crystal  symmetry  lab value  method  cell volume per atom [A^3/atom]
ilmenite-type ZnGeO3  R-3, no. 148  -  HSE06  9.9
Y2CrTaO7  Imma  -  r²SCAN+U  12.0
BaSr2BiF4  P4mm, no. 99  -  r2SCAN  22.2
Ca3Sb2  Pnma  -  r2SCAN  32.3
InO  P63/mmc, no. 194  -  r2SCAN  16.5
NaNiO2  Pmmn, no. 59  NaNiO2 (C2/m): volume 9.98 Å³/atom (diffraction)  r²SCAN+U  9.9
kesterite-type Cu2ZnGeTe4  -  -  r2SCAN  27.2
CaSn4  Cmcm  -  r2SCAN  27.5